Computed values

PBEsol gives ScCuSn (space group P63mc) a volume of 18.5 Å³/atom.
PET-OMAD-S+D3(BJ) (machine-learned potential) gives Al5In2Sb4As3 (space group R3m, #160) (at 2 GPa) a volume of 26.2 Å³/atom.
GFN1-xTB (tight binding) gives Ga3AlSbAs3 (space group Pm) a volume of 24.6 Å³/atom.
r²SCAN predicts that ordered Sc0.5Ga0.5N (space group Cmmm, #65) has a volume of 10.6 Å³/atom.
r²SCAN predicts that Pt2PdAl (space group Fmmm) has a volume of 14.7 Å³/atom.
HSE06 predicts that ordered Si0.5Sn0.5 (space group Cm, #8) has a volume of 26.8 Å³/atom.
r²SCAN predicts that ordered Cs0.5Rb0.5Br (space group P4/mmm, #123) has a volume of 37.9 Å³/atom.
r2SCAN+SOC predicts that intermetallic Nb7Cu (space group P4/mmm, #123) has a volume of 17.3 Å³/atom.
r²SCAN predicts that barium tin sulfide (BaSnS3) (space group R-3c, #167) has a volume of 25.4 Å³/atom.
r2SCAN+rVV10 predicts that SrBi2O4 (space group C2/m) has a volume of 17.8 Å³/atom.
r²SCAN gives La2RuPd (space group P4/mmm) a volume of 23.5 Å³/atom.
AM05 predicts that tantalum oxide (Ta2O5) (space group C2/m, #12) (remark: doubtful: a label or description may not fit the structure that was computed) has a volume of 18.0 Å³/atom. Experiment gives Ta2O5 (Pmmm) a volume of 12.73 Å³/atom (diffraction).